We ran DFT-PBEsol on Sr2ZrPbO6 [Fm-3m] and found that its volume is 14.6 A^3/atom.
When MnMgSe2 [P-4m2, #115] is calculated with DFT (LDA), the largest single-site spin moment (m_max) is 4.448 μ_B.
When AlGaN2 [Pmn2_1, #31] is calculated with DFT (LDA), the volume is 10.7 A^3/atom.
When Zn2Mg2SeTe3 [R3m, #160] is calculated with PET-OMAD-S (machine-learned potential), the enthalpy of formation is -0.70 eV/atom.
We ran DFT-PBE on Ti3C2Ge MAX phase (+2.4% equibiaxial strain in (0001), other strain components zero) and found that its electronic DOS in a window of about ±0.4 eV centered on the Fermi energy is 0.337 states/eV per atom, its energy difference ΔE with respect to the unstrained lattice is 18.45 meV per atom and its mean in-plane normal stress in the tension-positive convention is 9.588 GPa.
When Zr2Nb4C3 [C2/m, #12] (lattice fixed to that of Nb4V2C3) is calculated with DFT-r2SCAN, the electronic DOS in a window of about ±0.2 eV centered on the Fermi energy is 0.555 states/eV per atom.
We ran DFT-r2SCAN on YPt2CdP [P4/nmm] and found that its volume is 19.4 A^3/atom.
We ran DFT-PBE on HfTiCrN3 [P3m1, #156] and found that its net spin moment is 0.33 μB/atom.
When TiNiSi [F-43m] is calculated with LAK, the CBM effective mass is 1.00 m_e.
When ZnCd2S2Se [I-4m2, #119] (biaxially strained by +1% in the (001) plane) is calculated with Stillinger-Weber (force field), the lowest zone-center optical phonon frequency (negative if imaginary) is 85.04 cm^-1.
We ran HSE06@PBE on AlBNP [P-6m2, #187] (pressurized to 4 GPa) and found that its calculated smallest direct gap is 1.166 eV.
When NbTaC2 [Pmmn, #59] is calculated with DFT-r2SCAN (remark: doubtful), the electronic DOS in a window of about ±0.2 eV centered on the Fermi energy is 0.315 states/eV per atom.
We ran EAM (force field) on CuNiPt [P3m1, #156] and found that its volume is 12.2 A^3/atom.
When AlGaO3 (alloy, R-3c) is measured, the band gap is 6.45 eV (film, XPS energy-loss onset). We ran GW (G0W0 from PBE) on AlGaO3 [R3c, #161] and found that its calculated smallest direct gap is 6.287 eV.
We ran B3LYP on beta-YPS and found that its calculated smallest direct gap is 6.851 eV.
We ran revPBE+D3 on antifluorite dilithium telluride (uniaxially strained by -3% along [001]) and found that its calculated smallest direct gap is 3.418 eV.